Formula & Space group & Case & Theory & Remark & Result & observed \\
\hline
AuBiTe$_2$ (gold bismuth telluride) & R-3m & using the InBiTe$_2$ cell parameters & DFT (r2SCAN) & without LO-TO splitting & highest-frequency Γ mode without LO–TO splitting 87 cm^-1 & - \\
Lu3Sb2S & P-3m1 & - & MACE-MPA-0 (machine-learned potential) & - & bulk modulus K 71 GPa & - \\
CuCrSe$_2$ (copper chromium selenide) & R3m & - & HSE12 & - & volume per atom 19.3 A^3/atom & volume = 18.89 Å³/atom (diffraction) \\
Ba$_2$ZrSnN$_4$ (barium zirconium tin nitride) & I-4 & - & optB88-vdW & without LO-TO splitting & highest-frequency Γ mode without LO–TO splitting 707 cm^-1 & - \\
Ir5Al4Ge & P4/mmm & +2% uniaxial strain along [110], other dimensions held & MACE-MPA-0 (machine-learned potential) & without LO-TO splitting & highest-frequency Γ mode without LO–TO splitting 378 cm^-1 & - \\
BaSnTe$_2$ (barium tin telluride) & R-3m & - & PET-MAD-S 1.6 (machine-learned potential) & - & c$_{44}$ 31.75 GPa; Poisson's ratio ν$_H$ in the Hill approximation 0.257; polycrystalline longitudinal sound velocity 3.334 km/s; polycrystalline transverse sound velocity 1.907 km/s; Debye temperature Θ$_D$ from the average sound velocity 187.4 K & - \\
intermetallic CaZr$_2$Co$_2$ & I4/mmm & - & r2SCAN-L & - & ΔE$_f$ -0.05 eV atom⁻¹ & - \\
Ta2ZrSi2C5 & P3m1 & - & hybrid DFT (HSE06) & - & ΔE$_f$ -0.03 eV atom⁻¹ & - \\